* hexagonal CrIr3 (P6_3/mmc): SCAN+rVV10 V/N 13 Å^3/atom
* triclinic Cu4Ge2Se5S (P1): PBEsol V/N 21 Å^3/atom
* LuHOSe (P21/m): PBEsol V/N 15 Å^3/atom
* orthorhombic Ba4Pt8AsP3 (C222): HSE06 V/N 27 Å^3/atom
* orthorhombic TaNb7Ru (Imm2): r²SCAN V/N 17 Å^3/atom
* orthorhombic CdHg3Se4 (Pmn2_1): SevenNet-0+D3(BJ) (machine-learned potential) V/N 29 Å^3/atom
* Hf6In2N (P-3m1): r2SCAN+SOC V/N 19 Å^3/atom
* orthorhombic Mg3STe2 (Imm2): PET-OMat-S+D3(BJ) (machine-learned potential) V/N 29 Å^3/atom
* triclinic Ti3Rh3Pt3CuPd2 (P-1): r²SCAN V/N 14 Å^3/atom
* tetragonal K5AuO2Te (P4/mmm): PBEsol+D3(BJ) V/N 28 Å^3/atom
* MoSSe (R3m): HSE06+D3 V/N 19 Å^3/atom
* tetragonal Sc4ZrRu5 (P4/mmm): r2SCAN+rVV10 V/N 16 Å^3/atom
* tetragonal PtPd4MgGe (P4/mmm): r²SCAN V/N 16 Å^3/atom
* AlGaNb2O8 (Cm): HSE06 V/N 12 Å^3/atom
* monoclinic V3Se4 (C2/m): r²SCAN (remark: not the ground state; doubtful: it relaxed to a cell whose proportions differ from the given one's by over 8%) V/N 20 Å^3/atom [expt.: volume 18.24 Å³/atom (diffraction)]
* trigonal CsTiO6I (P312): r2SCAN+D3(BJ) V/N 17 Å^3/atom
* HfTaVC2 (R3m): PBEsol V/N 12 Å^3/atom
* monoclinic CaCdI4 (C2/m): rVV10 V/N 38 Å^3/atom
* rhombohedral EuCa6 (R-3): r²SCAN V/N 43 Å^3/atom
* rhombohedral CdHg4Se2Te3 (R3m): MACE-MPA-0 (machine-learned potential) V/N 35 Å^3/atom
* monoclinic Zn2CdHgTe3Se (Cm): Stillinger-Weber (force field) V/N 29 Å^3/atom
* tetragonal HfO2: HSE06 V/N 11 Å^3/atom [expt.: HfO2 (P21/c): volume 11.53 Å³/atom (diffraction)]
* tetragonal Mg2Pt5AsP (P4mm): PET-OMat-S (machine-learned potential) V/N 17 Å^3/atom
* orthorhombic Rh7Pt (Immm): PET-OMat-S (machine-learned potential) V/N 14 Å^3/atom